First-principles data

- U2Fe2Sn(100) [P4/mbm, tetragonal], 3.6 Å film: SOGGA (remark: doubtful) work function 3.08 eV
- NaAuI4O12 [P1, triclinic], Ge_I (site 2 of 4), 1 in 8: r2SCAN+D3(BJ)-ATM (remark: doubtful) calculated maximum gap around the Fermi energy 1.293 eV; vs measured: undoped NaAuI4O12 (P1): band gap 2.6 eV
- VIr8(100) [I4/mmm, tetragonal], 8.1 Å film: r2SCAN+SOC calculated band gap E_g 0.00 eV
- Pt2Te(0001) [P6_3/mmc, hexagonal], 8.7 Å film: SevenNet-l3i5 (machine-learned potential) specific surface energy 1.84 J/m²
- BaMgO2 [P4/nmm], (100) surface, 7.8 Å film: HSE06 hybrid DFT calculated lowest direct bandgap 3.884 eV
- SiTe (silicon monotelluride) [Cmc2_1, orthorhombic]: PET-OMat-S+D3(BJ) (machine-learned potential) (remark: doubtful: it relaxed to a cell whose proportions differ from the given one's by over 8%) atomic volume 26.8 Å³/atom
- BaAg2SiSe2Te2(100) [C2, monoclinic], 7.3 Å film: HSE06 hybrid DFT VBM depth below vacuum 5.82 eV
- TaRuSi(010) [P2_1/m, monoclinic], 5.6 Å film: MACE-MPA-0 (machine-learned potential) specific surface energy 2.69 J/m²
- Sr2Cu3InSn4 [C222, orthorhombic], Ca_Sr, 1 in 6: HSE06 hybrid DFT density of electronic states g(E) within roughly 0.4 eV on either side of the Fermi level 0.226 states/eV per atom
- La4Pd3PtP2As2O4 [Fmm2, orthorhombic]: HSE06 hybrid DFT (remark: doubtful: it includes the strain energy of another functional's geometry) E_f -2.07 eV per atom
- La4PdSeO2 [P2/m, monoclinic]: mBEEF density of electronic states g(E) within roughly 0.4 eV on either side of the Fermi level 0.546 states/eV per atom
- Co2Pt2NiAl, (010)-oriented slab, about 7 Å thick (on the ordered crystal's own axes), with Ru for the outermost Al: r2SCAN meta-GGA magnetic moment 1.06 μ_B/atom
- Mg2Au4CuSn(10-10) [R-3m, rhombohedral], 6.6 Å film: HSE06 hybrid DFT (remark: doubtful) density of electronic states g(E) within roughly 0.2 eV on either side of the Fermi level 0.286 states/eV per atom
- Cs2PoI6 [Fm-3m]: BLYP+D3(BJ) atomic volume 45.7 Å³/atom; vs measured: volume 45.52 Å³/atom (diffraction)
- VCoGe(010) [Pnma, orthorhombic], 3.6 Å film: r2SCAN meta-GGA density of electronic states g(E) within roughly 0.2 eV on either side of the Fermi level 1.199 states/eV per atom
- NbW [P4/nmm, tetragonal], V_W (q = 0), 32-atom cell, W-rich: r2SCAN+SOC (remark: doubtful: it includes the strain energy of another functional's geometry) formation energy 3.77 eV